We ran r²SCAN on HfTiGe2O8 (I-4) (+0.8% biaxial strain in the (001) plane) and found that its strong-absorption onset (α = 10 μm⁻¹) is 3.098 eV, its reflectance at 589 nm is 16.68 %, its refractive index at 589 nm is 2.381, its k at 589 nm is 0.000, its refractive index at 193 nm is 2.184 and its k at 193 nm is 1.177.

When Mn2NbZr (I4_1/amd) (spins alternating (110) planes) is calculated with BEEF-vdW (remark: doubtful: it includes the strain energy of another functional's geometry), the total energy relative to the ferromagnetically initialized calculation is 3.62 meV per Mn atom.

When AlPt2Sc2 (Immm) is calculated with vdW-DF-cx, the near-Fermi-level density of states (DOS, window half-width ≈ 0.2 eV) is 0.659 states/eV per atom.

Experimentally, BaS (rock salt, Fm-3m) has a band gap of 3.8 eV (indirect). We ran r²SCAN on BaS (P63/mmc) and found that its theoretical band gap is 2.3 eV.

When In4PbGe3Te4 (Pm) is calculated with PET-OMat-S+D3(BJ) (machine-learned potential), the average volume per atom is 33 A^3/atom.

In experiments on Se (P21/c), the volume is 30.28 Å³/atom (diffraction). We ran SCAN+rVV10 on Se (P42/mnm) (remark: doubtful: the k-mesh, or the interpolation on it, may be too coarse) and found that its average volume per atom is 27 A^3/atom.

We ran r²SCAN+rVV10 on Ti2WSe6 (C2/m) and found that its average volume per atom is 22 A^3/atom.

We ran r²SCAN on Mg2CaSrAg2Si2N6 (C2) and found that its me* is 0.37 mₑ.